Crystal; Space group; Case; experiment; Method; Remark; Result
Al₃As₂InP₂; P3m1; -; -; LDA; -; theoretical VBM–CBM gap 1.44 eV
La2Mn3ZnSn4; P-4m2; -; -; WC; not the ground state; "D(E) averaged from about 0.2 eV below to about 0.2 eV above EF 0.639 states/eV per atom; spin polarisation in the vicinity of the Fermi level -47.41 %; largest local magnetic moment (spin contribution) 3.696 μB"
C₇H₉NO₂S; P1; 2 GPa; -; DD-r2SCANH; -; theoretical VBM–CBM gap 6.48 eV
Sn3Ge5Si6; Cm; -; -; LDA; -; theoretical VBM–CBM gap 0.00 eV
indium cadmium gallium fluoride InCdGaF₆; P312; -; -; SCAN; -; theoretical VBM–CBM gap 2.86 eV
intermetallic HfRhIn₅; P4/mmm; -; -; PBEsol; -; enthalpy of formation -0.23 eV atom⁻¹
gold germanide Au₄Ge; I4̄2m; at the lattice parameters of Au₄Si; -; r²SCAN; -; "mean distance to the closest neighbouring atom 2.528 Å; average Ge-site bond length (8 nearest neighbors) 2.535 Å"
LuOPZn; R3̄m; uniaxially strained by +1.2% along [0001]; -; PBEsol; -; cell volume per atom 15.6 Å3/atom
Hf2ZnAl; Pmmm; -; -; r²SCAN; -; "lattice parameter along the a axis 3.021 Å; b lattice parameter 3.979 Å; lattice parameter c 6.044 Å; density ρ 10.27 g/cm^3; mean distance to the closest neighbouring atom 2.916 Å; smallest separation between any zinc atom and another atom 2.913 Å"
intermetallic CoCu; P3m1; 2 GPa; -; LAK; -; theoretical VBM–CBM gap 0.00 eV
Ge₃SeSn₂Te₄; Imm2; +3% isotropic strain within the (001) plane; -; HSE06; -; "theoretical minimum direct band gap 0.353 eV; E_strained − E_unstrained 14.77 meV atom⁻¹; average of the two in-plane principal stresses (tension taken as positive) 2.668 GPa"
ordered Sn₀.₅Ge₁.₅C₅; R3m; -; -; PBEsol; -; D(E) averaged from about 0.4 eV below to about 0.4 eV above EF 0.090 states/eV per atom
cesium indium hydride Cs₂InH₅; P4/mmm; -; -; r²SCAN; without LO-TO splitting; highest optical phonon frequency at Γ 1363 cm^-1
Al₃CoHf₃NiPd; P6̄; -; -; r²SCAN; -; "density ρ 9.769 g/cm^3; mean distance to the closest neighbouring atom 2.534 Å; lattice parameter along the a axis 7.037 Å; lattice parameter c 3.331 Å; average Ni-site bond length (6 nearest neighbors) 2.420 Å"
Ga₃SbSe₄Te₂; Cm; uniaxially strained by +1.6% along [100]; -; PBEsol; doubtful; direction-averaged hole mass mh (harmonic mean) 0.594 m₀
BaIrIn2; Cmcm; -1% biaxial strain in the (001) plane; unstrained BaIrIn2 (Cmcm): volume = 25.71 Å³/atom (diffraction); SevenNet-0 (machine-learned potential); -; cell volume per atom 26.8 Å3/atom
potassium mercury tin selenide K₂HgSnSe₄; I4̄2m; -; -; SevenNet-l3i5 (machine-learned potential); -; bulk modulus B0 17 GPa
C13H6Te12; P-1; -; -; TM; -; D(E) averaged from about 0.4 eV below to about 0.4 eV above EF 0.111 states/eV per atom
molybdenum monocarbide; P6₃/mmc; -; -; HSE06; -; bulk modulus B0 381 GPa
zinc-blende beryllium sulfide; -; -1.5% isotropic strain within the (111) plane; -; r²SCAN; -; effective mass of electrons 0.36 m₀
Sn9Si2C; P3m1; -; -; r²SCAN; -; cell volume per atom 29.2 Å3/atom
intermetallic Ta₂V₃W; R3̄m; -1% isotropic strain within the (112̄0) plane; -; HISS+SOC; -; theoretical VBM–CBM gap 0.00 eV
ZnO; P3m1; +1.2% biaxial strain in the (0001) plane; unstrained ZnO (wurtzite, P63mc): hole mass = 0.59 m_e (single value); TASK; -; direction-averaged hole mass mh (harmonic mean) 0.777 m₀
C₆H₁₀S₂; P2₁/c; -; -; r2SCAN+D3(BJ); -; direction-averaged hole mass mh (harmonic mean) 1.486 m₀
AsBi₃Ca₈O₂; Amm2; -; -; PBEsol; -; cell volume per atom 25.1 Å3/atom
C₂LiN₃; Cmcm; -; -; PET-MAD-S 1.6+D3(BJ) (machine-learned potential); -; cell volume per atom 11.1 Å3/atom
ordered Hf₀.₂Ti₀.₈C; R3̄m; ε = +3% along [112̄0], all other strain components zero; -; r²SCAN; -; "mean distance to the closest neighbouring atom 2.192 Å; minimum first-shell distance around Ti 2.183 Å; distance from Ti to its farthest first-shell neighbor 2.222 Å"
chromium nickel arsenide CrNi₃As₂; Ibam; at the lattice parameters of CrPd₃As₂; -; PBEsol; -; "D(E) averaged from about 0.4 eV below to about 0.4 eV above EF 1.139 states/eV per atom; spin polarisation in the vicinity of the Fermi level -2.56 %; largest local magnetic moment (spin contribution) 1.321 μB"
bismuth phosphate; Cmcm; -; BiPO4 (monoclinic, P21/c): formation enthalpy = -1173 kJ/mol; LDA; doubtful: it includes the strain energy of another functional's geometry; enthalpy of formation -2.14 eV atom⁻¹
RhCu2Al4; Cmmm; -; -; HSE06; doubtful: it includes the strain energy of another functional's geometry; enthalpy of formation -0.58 eV atom⁻¹
ordered ZrS₀.₅Se₁.₅; -; two-dimensional structure; -; rSCAN; -; VBM depth below vacuum 6.14 eV
intermetallic V₆PtAl; Pm3̄; -; -; MACE-MPA-0 (machine-learned potential); -; cell volume per atom 13.9 Å3/atom